At the GGA-PBEsol level, CuAu-type NiPt shows an orientationally averaged ρλ figure of merit of 4.675 10⁻¹⁶ Ω m², an in-plane ρλ product of 4.640 10⁻¹⁶ Ω m² and a ρλ along the c-axis of 4.745 10⁻¹⁶ Ω m².
At the GGA-PBEsol level, MnS (No. 139) shows an orientationally averaged ρλ figure of merit of 7.904 10⁻¹⁶ Ω m², an in-plane ρλ product of 7.878 10⁻¹⁶ Ω m² and a ρλ along the c-axis of 7.955 10⁻¹⁶ Ω m².
In experiments on Ni (Fm-3m), the product of resistivity and mean free path is 18.3 10⁻¹⁶ Ω m² (film, 295 K, by Fuchs' model, Fuchs-Sondheimer fit of resistivity against thickness). At the GGA-PBE level, Ni (No. 139) shows an orientationally averaged ρλ figure of merit of 4.158 10⁻¹⁶ Ω m², an in-plane ρλ product of 4.167 10⁻¹⁶ Ω m² and a ρλ along the c-axis of 4.139 10⁻¹⁶ Ω m².
At the GGA-PBE level, TiCo5 (No. 155) (remark: doubtful) shows an orientationally averaged ρλ figure of merit of 11.22 10⁻¹⁶ Ω m², an in-plane ρλ product of 10.85 10⁻¹⁶ Ω m², a ρλ along the c-axis of 12.06 10⁻¹⁶ Ω m² and an enthalpy of mixing ΔH_mix with respect to pure P63/mmc titanium and P63/mmc cobalt of -113.9 meV per atom.
At the GGA-PBEsol level, CoIr2Al3 (P-3m1) shows an orientationally averaged ρλ figure of merit of 19.06 10⁻¹⁶ Ω m², an in-plane ρλ product of 18.90 10⁻¹⁶ Ω m², a ρλ along the c-axis of 19.40 10⁻¹⁶ Ω m², a mixing energy relative to CoAl and IrAl in the Pm-3m structure of 3.893 meV per atom, a Poisson's ratio (Voigt–Reuss–Hill average) of 0.301 and a longitudinal wave velocity of the polycrystalline aggregate of 5.694 km/s.
At the GGA-PBEsol level, Fe2CoRh (No. 225) shows an orientationally averaged ρλ figure of merit of 8.322 10⁻¹⁶ Ω m², a mixing energy relative to FeRh and FeCo in the Pm-3m structure of 29.03 meV per atom, a Poisson's ratio (Voigt–Reuss–Hill average) of 0.341, a longitudinal wave velocity of the polycrystalline aggregate of 5.878 km/s, a polycrystalline transverse sound velocity of 2.889 km/s and a Debye temperature from elastic constants of 421.2 K.